First-principles data

Si2GeO6 [C2, #5] was studied in HSE06@PBE, where its calculated electronic band gap equals 6.49 eV.
Within HSE06@PBE, the (10-10) surface plane of wurtzite ZnSe [P63mc, #186] (film 10.3 angstroms in thickness) is found to have a calculated electronic band gap of 2.74 eV. As measured, bulk ZnSe (wurtzite, P63mc) has a band gap of 2.8 eV (0 K, direct).
The (11-20) surface plane of Li4Ag2PbBi [R3m, #160] (film 9.4 angstroms in thickness) was studied in PBEsol, where its calculated electronic band gap equals 0.00 eV.
Within HSE06@PBE, a free-standing 2D crystal of ordered In0.75Ga0.25Se0.75S0.25 [Pm, #6] (layer number N = 1) is found to have a calculated electronic band gap of 2.38 eV.
Within PBE, the (10-10) surface of layered hexagonal AlN [P63/mmc] (14.3 Å film) is found to have a calculated electronic band gap of 1.76 eV. Experimentally, bulk AlN (phase not stated) has a band gap of 6.2 eV (extrapolated to 0 K, Varshni fit).
Within PBE, the (001) surface plane of pyrite-type CdS2 [Pa-3, #205] (film 15.7 angstroms in thickness) (remark: doubtful: the k-points may have missed a band edge, or a crossing of bands) is found to have a calculated electronic band gap of 1.18 eV.
A free-standing 2D crystal of ordered W0.5Mo0.5S1.5Se0.5 [Cm, #8] (3 monolayers) was studied in PBE, where its calculated electronic band gap equals 0.62 eV.
Within rev-vdW-DF2, InGeSbTe4 [R3m, #160] is found to have a calculated electronic band gap of 0.00 eV.
The (11-20) surface plane of Mg2PCl [P-6m2, #187] (film 6.7 angstroms in thickness) was studied in GLLB-SC, where its calculated electronic band gap equals 4.27 eV.
GaAl2InO6 [R3] was studied in GW (G₀W₀@PBE), where its calculated electronic band gap equals 5.16 eV.
La2ScAlO6 [R-3, #148] was studied in HSEsol, where its calculated electronic band gap equals 6.13 eV.
zinc-blende GaP [F-43m] was studied in HSE06@PBE, where its calculated electronic band gap equals 2.27 eV. As measured, it has a band gap of 2.35 eV (an indirect gap, at 1.3 K).
Within PBE0@PBE, GaSe [P-6m2, #187] is found to have a calculated electronic band gap of 2.20 eV. Experimentally, it has a band gap of 1.99 eV (band-edge photoluminescence peak).
A free-standing 2D crystal of Mo3Te5Se was studied in SCAN, where its calculated electronic band gap equals 1.24 eV.
YScF6 [C2, #5] was studied in LDA, where its calculated electronic band gap equals 5.62 eV.
A sheet of Ge2Bi3SbTe8 [Pm] (1 layer) was studied in HSE06@PBE, where its calculated electronic band gap equals 1.34 eV.
Within PBE+D3, ordered In0.2Ga0.4Al0.4As0.4P0.6 [Cm, #8] is found to have a calculated electronic band gap of 1.27 eV.
Ga2AlN3 [I-4m2, #119] was studied in AM05, where its calculated electronic band gap equals 2.49 eV. When Ga2AlN3 (alloy, P63mc) is measured, the band gap is 4.09 eV (film, photoluminescence peak).
LaScTaNbO8 [Cm] was studied in r2SCAN, where its calculated electronic band gap equals 3.55 eV.
The (100) surface plane of tetragonal ZrO2 (film 7.2 angstroms in thickness) was studied in PBEsol, where its calculated electronic band gap equals 3.41 eV. In the lab, bulk ZrO2 (tetragonal, P42/nmc) shows a band gap of 5.8 eV.
ordered Cs0.5Rb0.5H [R-3m, #166] was studied in HSE06@PBE, where its calculated electronic band gap equals 3.45 eV.
Within WC, the (10-10) surface of PdTe2 [P-3m1] (14.2 Å film) is found to have a calculated electronic band gap of 0.00 eV. In experiments on bulk PdTe2 (P-3m1), the band gap is 0 eV (a metal, no gap).
A slab model of the (11-20) surface of SrGaAl (ca. 11 Å thick, outermost aluminum exchanged for indium) was studied in AM05, where its calculated electronic band gap equals 0.00 eV.
Bi2O2Se [I4/mmm] was studied in PBE, where its calculated electronic band gap equals 0.41 eV.
Within HSEsol, a free-standing 2D crystal of MgAl2H8 [P-3m1, #164] (2 monolayers) is found to have a calculated electronic band gap of 5.70 eV.
Within PBEsol, MgY2 [R32, #155] is found to have a calculated electronic band gap of 0.00 eV.
The (0001) surface plane of LiHg3 [P63/mmc, #194] (film 7.1 angstroms in thickness) was studied in WC, where its calculated electronic band gap equals 0.00 eV. Experimentally, bulk LiHg3 (DO_19, P63/mmc) has a band gap of 0 eV (a metal, no gap).
Within PBEsol, the (001) surface plane of Ruddlesden-Popper Ba2PbO4 (film 13.3 angstroms in thickness) is found to have a calculated electronic band gap of 1.54 eV. Measurements on bulk Ba2PbO4 (I4/mmm) find a band gap of 1.45 eV (powder, diffuse reflectance).
ordered CuTe0.5Se0.5 [P-6m2, #187] was studied in PBE, where its calculated electronic band gap equals 0.00 eV.
Within HSE06, the (100) surface plane of ordered Hf0.5Ti0.5O2 [I-4m2, #119] (film 7.8 angstroms in thickness) is found to have a calculated electronic band gap of 4.59 eV. Measurements on Hf0.5Ti0.5O2 (orthorhombic, Pbcn) find an optical gap of 3.42 eV (film, annealed, indirect allowed transition, XPS Hf:Ti 0.38:0.62, optical absorption).
ZnSiN2 [R3m, #160] was studied in vdW-DF-cx, where its calculated electronic band gap equals 0.68 eV.
The (110) surface plane of rock-salt SrO [Fm-3m, #225] (film 3.6 angstroms in thickness) was studied in LDA, where its calculated electronic band gap equals 1.91 eV. As measured, bulk SrO (Fm-3m) has a band gap of 5.8 eV.